Bi2Sb4Te9, sheet, in-plane εxx = εyy = +1% | rSCAN | CBM depth below vacuum 4.58 eV
3C-SiC, under uniaxial strain of +2.4% in the [001] direction | DFT-LDA | mean atomic volume 10.3 Å3/atom; vs lab value: unstrained SiC (F-43m): volume = 10.35 Å³/atom (diffraction)